Simulation summary

Ga4P2AsSb (P3m1), [1-100] axis strained by +2%, remaining dimensions unchanged; PET-OMat-S (machine-learned potential); E_strain: 3.037 meV/atom; uniaxial normal stress (compression negative): 2.035 GPa
Au3TaSSe3 (R3m), on the lattice of Ag3TaSSe3; HSE; calculated smallest direct gap: 1.910 eV
BaNiSn3 (I4mm), under biaxial strain of -1% in the (001) plane; PET-OMAD-S (machine-learned potential); wavenumber of the lowest-lying optical phonon at the Brillouin zone centre (negative if imaginary): 73.18 cm-1
SC16 GaAs (Pa-3), +2.25% biaxial strain in the (111) plane, other dimensions held; bond-order (force field); E_strain: 9.685 meV/atom; average in-plane stress (tensile positive): 3.693 GPa
α-tungsten(VI) oxide (P4/ncc), under biaxial strain of -1% in the (001) plane; MACE-MPA-0 (machine-learned potential); frequency of the highest optical mode at Γ in the computed cell: 1035 cm-1; E_strain: 1.304 meV/atom; average in-plane stress (tensile positive): -1.567 GPa
HgZn2SeTe2 (Imm2); rSCAN; conduction-band effective mass: 0.07 m_0
Sc3InO (Pm-3m); LDA; atomic volume: 16.4 Å3/atom
LaNi2P2 (I4/mmm), at 5 GPa; MS0; calculated band gap E_g: 0.00 eV; vs experiment: LaNi2P2 (I4/mmm) at ambient pressure: band gap = 0 eV (metallic, no gap)